Simulation summary

HSE06 hybrid DFT run on ZnSnSb₂ (space group R32, rhombohedral) finished: calculated E_g = 0.0 eV; vs experimental value: ZnSnSb2 (I-42d): band gap = 0.4 eV
r²SCAN+rVV10 run on HgGa2Si6S2 (space group P-3m1) finished: shear modulus = 26 GPa, E-modulus = 65 GPa
r2SCAN meta-GGA run on Sc₃ZnN(110) surface (space group Pm3̄m, cubic) finished: E_vac − E_F = 2.6 eV
r²SCAN+U run on CoSO4 (space group Cmcm) finished: maximum on-site magnetic moment = 2.62 μ_B, saturation magnetization = 0.00 T, ferromagnetic stabilization energy relative to the lowest competing magnetic order = -7 meV per magnetic atom; vs experimental value: ordered moment = 3.3 μB (α, for Co, 4.2 K)
HSE06 hybrid DFT run on ZnSnO₂ (space group P2₁/c, monoclinic) finished: calculated E_g = 3.3 eV
r²SCAN, from the optical spectrum run on MnPtGa (space group F4̄3m, cubic) finished: plasma frequency of the Drude term = 4.54 eV
r²SCAN+rVV10 run on Ni₂WMoSe₄Cl₄ (space group P6̄m2, hexagonal) finished: formation enthalpy = -0.9 eV per atom
DD-RSH-CAM with spin-orbit coupling run on Mg₃TeSe₂ (space group Cc, monoclinic) finished: calculated DD-RSH-CAM minimum direct gap minus fundamental gap = 0.00 eV
r2SCAN meta-GGA run on Na₆MgCl₈ Suzuki phase finished: shear modulus = 15 GPa, E-modulus = 37 GPa
r2SCAN meta-GGA run on TiW₇C (space group P4/mmm, tetragonal) finished: magnetic moment = 0.0 Bohr magnetons per atom
r2SCAN meta-GGA run on Al2GeO5 (space group Imm2) finished: clamped-ion permittivity ε_∞ computed with the r2SCAN functional = 3.19
GGA-PBEsol run on NbSe₂ (space group P6₃/mmc, hexagonal) finished: mass density = 6.66 g/cm3, decomposition energy ΔE_d (compound minus competing phases) = -23 meV atom⁻¹, N(E_F) = 0.89 per eV per atom; vs experimental value: density = 6480 kg/m³
r2SCAN meta-GGA run on ZrMo₆S₈ (space group P1, triclinic), gap: G0W0, wavelength: 589, thickness: 100 finished: calculated Kane energy at the minimum direct band gap = 0.05 eV
r2SCAN meta-GGA run on Zn₃V₂O₈ (space group R3̄m, rhombohedral) finished: incompressibility = 138 GPa; vs experimental value: Zn3V2O8 (orthorhombic ambient phase, Cmce): bulk modulus = 120 GPa (300 K, high-pressure synchrotron powder XRD)
r²SCAN+rVV10 with independent particles and HSE06's gap run on RuI₃ (space group Pmmn, orthorhombic) finished: polarization-dependent absorption edge shift = 0.12 eV, high-frequency dielectric constant ε_∞ in the independent-particle approximation = 8.52, photovoltaic efficiency limit for an absorber thickness of 30 nm = 11.6 %, absorption coefficient at 589 nm = 8.63 per μm
r2SCAN meta-GGA run on sillenite Bi₁₂AlO₂₀ finished: magnetic moment = 0.0 Bohr magnetons per atom
GGA-PBEsol run on C40 VSi₂(101̄1) surface (space group P6₄22, hexagonal) finished: E_surf = 2.4 J m⁻²
r2SCAN meta-GGA run on IrPtP₄ (space group P2₁/c, monoclinic), temperature: 300 finished: phonon thermal conductivity along the c axis at 300 K from r2SCAN Boltzmann transport calculations = 44.04 W/m·K
r2SCAN meta-GGA run on Na₃P (space group P2₁3, cubic) finished: calculated E_g = 1.2 eV
r2SCAN meta-GGA run on Pd3SnO8 (space group P21/m) finished: V/N = 12 Å³ per atom
r²SCANh run on LiVS₂ (space group P3̄m1, trigonal) (remark: the magnetic order is undecided) finished: maximum on-site magnetic moment = 1.69 μ_B, saturation magnetization = 0.00 T, ferromagnetic stabilization energy relative to the lowest competing magnetic order = -13 meV per magnetic atom
r2SCAN meta-GGA run on CsRb8AuO (space group Cmcm) finished: magnetic moment = 0.0 Bohr magnetons per atom
r2SCAN meta-GGA run on V₅B₆ (space group Cmmm, orthorhombic) finished: V/N = 9 Å³ per atom
r2SCAN meta-GGA run on SrGa₂O₄(111) surface (space group Pnma, orthorhombic) finished: E_surf = 1.1 J m⁻²
HSE06 hybrid DFT run on Tl2HfSi3O9 (space group P63/m) finished: calculated direct gap E_g^dir = 4.55 eV, calculated E_gap with SO coupling = 4.36 eV
r²SCAN+rVV10 run on Sr₃SnSe₂S₂ (space group Cm, monoclinic) finished: decomposition energy ΔE_d (compound minus competing phases) = 19 meV atom⁻¹
r²SCAN+U run on PrRuO₄ (space group P2₁/c, monoclinic) finished: V/N = 13 Å³ per atom
r2SCAN meta-GGA run on monoclinic Mg₂B₂O₅ finished: formation enthalpy = -2.9 eV per atom
r²SCAN+U run on MgTiVO4 (space group P4122) finished: mass density = 4.08 g/cm3, decomposition energy ΔE_d (compound minus competing phases) = -5 meV atom⁻¹
r2SCAN meta-GGA run on Ti₂IrCuGe₂ (space group I4̄2d, tetragonal) finished: magnetic moment = 0.0 Bohr magnetons per atom
r²SCANh run on NaAu₃Ga₂Al₂S₈ (space group Pbam, orthorhombic) finished: calculated direct gap E_g^dir = 2.91 eV, calculated E_gap with SO coupling = 2.81 eV, mass density = 4.97 g/cm3, decomposition energy ΔE_d (compound minus competing phases) = 37 meV atom⁻¹
r2SCAN meta-GGA run on Mg₂Ir₃Si (space group P6₃/mmc, hexagonal) finished: incompressibility = 192 GPa